First-principles data

## Ti1 V1 Zr2 (F-43m)
LDA results
magnetic moment: 0.34 μB/atom

## L12 FePd₃, biaxially strained by +1.5% in the (110) plane
r2SCAN results
magnetic moment: 1.10 μB/atom
measured: unstrained FePd3 (Cu3Au type (L1_2), Pm-3m): saturation moment per atom = 0.975 μB

## Al1 La2 Ni1 O6 (C2/m)
r2SCAN results
magnetic moment: 0.10 μB/atom

## Ni3 Pd1 (I4/mmm), at the lattice parameters of Pt₃Pd
PBEsol results
magnetic moment: 0.65 μB/atom
measured: unstrained Ni0.75Pd0.25 (alloy, Fm-3m): saturation moment per atom = 0.59 μB

## cubic BaFeO3 (Pm-3m), at 1.5 GPa
PBEsol results
magnetic moment: 0.69 μB/atom
measured: BaFeO3 (cubic perovskite, Pm-3m) at ambient pressure: saturation moment per atom = 0.7 μB (powder, in a saturating field, magnetisation)

## Co1 Rh2 Zn1 (P4/mmm)
SCAN+rVV10 results
magnetic moment: 0.89 μB/atom

## Au1 Ni2 Si1 (P4/mmm), at the lattice parameters of Ni₂AuGa
HSE06 results
remark: doubtful
magnetic moment: 0.14 μB/atom

## Cr1 F5 Rb2 (P4/mmm)
PBEsol+U results
magnetic moment: 0.00 μB/atom

## magnetite (Fe3O4) (Fd-3m), at 5 GPa
r2SCAN+rVV10 results
remark: doubtful: the run may have ended in a false, metastable or unconverged electronic or spin state
magnetic moment: 2.00 μB/atom
measured: Fe3O4 (Fd-3m) at ambient pressure: saturation moment per atom = 0.586 μB (approximate)

## Ca1 Co1 Cu2 (R3m)
HISS results
magnetic moment: 0.47 μB/atom

## Ag1 Cu2 Ga1 O4 (I-42m)
vdW-DF-cx results
remark: doubtful: it relaxed to a cell whose proportions differ from the given one's by over 8%
magnetic moment: 0.00 μB/atom

## Co1 Mn1 Zn4 (P4/mmm)
r2SCAN results
remark: doubtful: the cell isn't fully relaxed
magnetic moment: 0.90 μB/atom

## Nb2MoIn9 (Fmmm)
WC results
magnetic moment: 0.05 μB/atom

## ordered VS₁.₅Te₀.₅ (P3m1)
PBEsol results
magnetic moment: 0.32 μB/atom

## Au2 Cr1 (P6₃/mmc)
PBEsol+SOC results
remark: not the ground state
magnetic moment: 1.26 μB/atom

## ordered SrMnSn₀.₂₅Ge₀.₇₅ (I4mm)
PBEsol results
remark: not the ground state
magnetic moment: 1.15 μB/atom